Computed values

Within PBEsol, monoclinic Cd4SSeTe2(010) surface in Cm (11.0 Å thick layer) is found to have a computed direct band gap of 1.172 eV. monoclinic SnGeS2Se2 in Pm was studied in PBE+D3(BJ), where its computed direct band gap equals 0.367 eV. Within PBEsol, the (001) surface of diamond-cubic Ge in Fd-3m (8.5 Å film, hydrogen-capped) is found to have a computed direct band gap of 1.218 eV. trigonal Cd2AsCl(11-20) surface in P3m1 (6.7 Å thick layer) was studied in PBEsol+D3(BJ), where its computed direct band gap equals 0.999 eV. orthorhombic SnHfO4(010) surface in Cmmm (13.6 Å thick layer) was studied in PBEsol, where its computed direct band gap equals 1.872 eV. A freestanding sheet of trigonal MoSeTe in P-3m1 (1-layer slab) was studied in HSE06@PBE, where its computed direct band gap equals 1.959 eV. Experimentally, WSSe (alloy, P63/mmc) has an optical gap of 1.77 eV (1 layer, micro-photoluminescence peak). A freestanding sheet of trigonal WSSe in P3m1 (3 layers thick) was studied in PBE+D3(BJ), where its computed direct band gap equals 1.180 eV. alpha-CdSO4(100) surface in Pmn21 (16.3 Å thick layer) was studied in r2SCAN+D3(BJ), where its computed direct band gap equals 4.120 eV. A sheet of 2H-WTe2 in P63/mmc (3 layers) was studied in rVV10, where its computed direct band gap equals 0.930 eV. tetragonal AlGa2PAs2(100) surface in I-4m2 (4.0 Å thick layer) was studied in HSE06@PBE, where its computed direct band gap equals 2.435 eV. monoclinic Bi3SbSe2Te4 in Cm was studied in HSEsol, where its computed direct band gap equals 0.532 eV. Within r2SCAN+rVV10, trigonal AlBN2 in P3m1 is found to have a computed direct band gap of 5.590 eV. A sheet of In2SeS in R3m (2 layers) was studied in PBEsol+D3(BJ), where its computed direct band gap equals 1.142 eV. Within HSE06, tetragonal SnPbTe2(110) surface in P4/mmm (12.7 Å thick layer) is found to have a computed direct band gap of 1.104 eV. orthorhombic Au2S3(010) surface in Fdd2 (7.2 Å thick layer) was studied in HSE06@PBE, where its computed direct band gap equals 1.154 eV. A freestanding sheet of monoclinic Mo2WS3Se3 in Cm (2 layers thick) was studied in HSEsol, where its computed direct band gap equals 1.557 eV. Within PBE+D3(BJ), a freestanding sheet of monoclinic GaIn3Se4 in Cm (1-layer slab) is found to have a computed direct band gap of 1.691 eV. Experimentally, bulk BaCd2P2 (P-3m1) has a band gap of 1.46 eV (powder, photoluminescence). The (10-11) surface of BaCd2P2 in P-3m1 (6.9 Å film) was studied in PBE, where its computed direct band gap equals 1.071 eV. Measurements on bulk Al2O3 (α, R-3c) find a band gap of 8.8 eV (direct). Within HSE06@PBE, θ-Al2O3(100) surface (17.2 Å thick layer) is found to have a computed direct band gap of 6.336 eV. Within LDA, a (0001)-cut slab of Si3N4 (≈7-Å-thick layer) is found to have a computed direct band gap of 1.865 eV. anti-Ruddlesden-Popper Ca4P2O(100) surface (11.3 Å thick layer) was studied in r2SCAN, where its computed direct band gap equals 0.433 eV. Within HSE06@PBE, rhombohedral Ca2SeTe(11-20) surface in R3m (7.1 Å thick layer) is found to have a computed direct band gap of 3.064 eV. orthorhombic InScYN3(010) surface in Imm2 (9.5 Å thick layer) was studied in HSE06, where its computed direct band gap equals 2.563 eV. As measured, bulk GaSe (P63/mmc) has a smallest direct gap of 1.97 eV (powder, diffuse reflectance). Within optB86b-vdW, a sheet of β-GaSe in P63/mmc (2 layers) is found to have a computed direct band gap of 1.588 eV.